Simulation summary

At the HSE06 level, a neutral O vacancy (site 7 of 8) in MgFe2P2O8 (P1) (26-atom cell) (remark: doubtful) shows a theoretical maximum gap around the Fermi energy of 2.564 eV and a theoretical energy gap between occupied and unoccupied states of 2.564 eV.
At the r2SCAN level, neutral antisite Ga on the As sublattice (site 2 of 3) in Ga4Al2P3As3 (Pm) (24-atom supercell) shows a theoretical maximum gap around the Fermi energy of 0.513 eV and a theoretical energy gap between occupied and unoccupied states of 0.000 eV.
Experiment gives SbSI (paraelectric orthorhombic Pnma) a band gap of 1.89 eV (single crystal, 300 K, optical absorption spectroscopy). According to rVV10, SbSI (C2/m) has a theoretical maximum gap around the Fermi energy of 1.219 eV and a theoretical energy gap between occupied and unoccupied states of 1.219 eV.
At the HSE06 level, Ga13Si2Al5B5As25 (Cm) (middle one of the dopant pairs) shows a theoretical maximum gap around the Fermi energy of 1.303 eV and a theoretical energy gap between occupied and unoccupied states of 0.000 eV.
At the LDA level, Sn substituting for Ge in ZnGeO3 (Pnma) (1 in 8) shows a theoretical maximum gap around the Fermi energy of 1.800 eV and a theoretical energy gap between occupied and unoccupied states of 1.800 eV.
At the HSE06 level, a Si dopant on a P site (site 1 of 5) in GaAl5P5As (Pm) (1 of 10 replaced) shows a theoretical maximum gap around the Fermi energy of 1.475 eV and a theoretical energy gap between occupied and unoccupied states of 0.000 eV.
At the DD-r²SCANH level, a La dopant on a Sc site (site 3 of 4) in Y2Sc4O9 (Cm) (1 of 8 replaced) shows a theoretical maximum gap around the Fermi energy of 6.265 eV and a theoretical energy gap between occupied and unoccupied states of 6.265 eV.
Experiment gives undoped CdGeP2 (I-42d) a band gap of 1.8 eV. At the HSE06 level, a Cu dopant on a Ge site in chalcopyrite CdGeP2 (1 of 10 replaced) shows a theoretical maximum gap around the Fermi energy of 1.433 eV and a theoretical energy gap between occupied and unoccupied states of 0.000 eV.
At the r²SCAN+rVV10 level, In3Al4As7 (Cm) shows a theoretical maximum gap around the Fermi energy of 1.217 eV and a theoretical energy gap between occupied and unoccupied states of 1.217 eV.
According to PBEsol, Se substituting for S in Y2CuS2Te2O14 (P-1) (1 in 6) (remark: doubtful: two programs disagree under PBEsol) has a theoretical maximum gap around the Fermi energy of 1.819 eV and a theoretical energy gap between occupied and unoccupied states of 0.724 eV.
According to HSE06, Sb substituting for As (next to 2 Ga and 2 In) in In2GaAlAs4 (P-4m2) (1 in 16) has a theoretical maximum gap around the Fermi energy of 0.894 eV and a theoretical energy gap between occupied and unoccupied states of 0.894 eV.
According to LDA+U, a neutral H interstitial defect in Pb5ZnS5Te (P1) (24-atom supercell) has a theoretical maximum gap around the Fermi energy of 0.732 eV and a theoretical energy gap between occupied and unoccupied states of 0.000 eV.